DFT results

Compound  Space group  Functional  est. Ce(III) 5d-to-4f transition energy in emission [eV]
Ca2O4Si  Fddd, no. 70  an estimate of Ce³⁺'s light (PBEsol ΔSCF and a learned potential's force constants, scaled to measurement)  3.12